Computed values

Crystal & Space group & System & Method & Remark & Result & experiment \\
\hline
HfSSe & - & freestanding sheet & SCAN & - & calculated band gap 1.24 eV & - \\
Ga2CO & R3m & (11-20) surface, 6.6 Å film & WC & - & ionization potential 5.06 eV & - \\
CsCl-type LaZn & - & Cu dopant on a Zn site (Cu$_{Zn}$), substituted fraction x = 1/16 & r²SCAN & - & substitution energy 0.49 eV & - \\
HfS$_{2}$Se$_{2}$Ta & #10 & freestanding sheet, 2 ML & PBE+D3(BJ) & - & density of states within about 0.2 eV of the Fermi level 0.359 states/eV per atom & - \\
anatase HfO$_{2}$ & - & neutral O vacancy (V$_{O}$), 30-atom supercell & HSE06@PBE & - & calculated widest gap near the Fermi level 3.784 eV; calculated gap between filled and empty levels 2.383 eV & undoped HfO2 (phase not stated): band gap 5.68 eV \\
ordered Mo$_{0.5}$W$_{0.5}$Se$_{2}$ & #164 & As dopant on a Se site (As$_{Se}$) (site 2 of 4), substituted fraction x = 1/24 & PBE+D3(BJ) & - & substitution energy 1.49 eV & - \\
bcc Fe(110) surface & - & 10.0 Å thin film & PBE & - & work function 4.80 eV & work function 5.12 eV ((110) face) \\
LiFeP (lithium iron phosphide) & #129 & (100)-oriented surface, 3.6 Å thin film & PBEsol & doubtful & surface energy 1.79 J/m2 & - \\
Li4Ga2AlInO8 & C2 & - & PBE & - & density 3.807 g/cm³; mean distance to the nearest neighbour 1.878 Å; lattice constant a 7.635 Å; lattice constant b 7.685 Å; lattice constant c 6.498 Å; β of the conventional cell 90.56 ° & - \\
S$_{3}$Se$_{3}$Sn$_{2}$Ti & - & freestanding sheet & PBEsol & doubtful & work function 5.79 eV & - \\
Al & - & (001) film, about 10 Å thick, with In for the outermost Al & PBEsol+SOC & - & density of states within about 0.2 eV of the Fermi level 0.431 states/eV per atom & - \\
CNNb$_{2}$ & #6 & O dopant on a C site (O$_{C}$) (site 1 of 3), substituted fraction x = 1/6 & PBEsol & - & density of states within about 0.4 eV of the Fermi level 0.393 states/eV per atom & - \\